First-principles data

1. In2GaB2P4N [Imm2]: DFT-r2SCAN volume 16.3 Å³/atom
2. Cs2UO4 (caesium uranate) [I4/mmm], +2.25% biaxial strain in the (001) plane: PET-OMat-S+D3(BJ) (machine-learned potential) volume 21.3 Å³/atom
3. PtVSSe3 [P3m1]: r2SCAN+D3(BJ) volume 20.1 Å³/atom
4. Co2Y2LaB2C3 [I4/mmm]: DFT-PBEsol volume 13.1 Å³/atom
5. Zr6InBi [Pm-3]: DFT-PBEsol volume 22.0 Å³/atom
6. PtTbC2 [Amm2], -1% uniaxial strain along [100]: DFT-PBEsol volume 13.4 Å³/atom
7. Al2Cd2Se3Te2 [P-3m1], +1.5% biaxial strain in the (0001) plane: PET-MAD-S 1.6+D3(BJ) (machine-learned potential) volume 27.5 Å³/atom
8. Cd6Hg2S7Se [P3m1], +2% biaxial strain in the (11-20) plane: DFT-HSE06 volume 26.6 Å³/atom
9. HgCd2S2Te [Cm], at 3 GPa: DFT (LDA) volume 25.4 Å³/atom
10. MnCaCl6 [R-3]: DFT-HSE06 volume 24.7 Å³/atom
11. Ir2Te [P63/mmc]: DFT-PBEsol volume 18.3 Å³/atom
12. TiTe2 (titanium(IV) telluride) [P63/mmc]: rev-vdW-DF2 volume 27.4 Å³/atom; vs experiment: TiTe2 (P-3m1): volume = 26.76 Å³/atom (diffraction)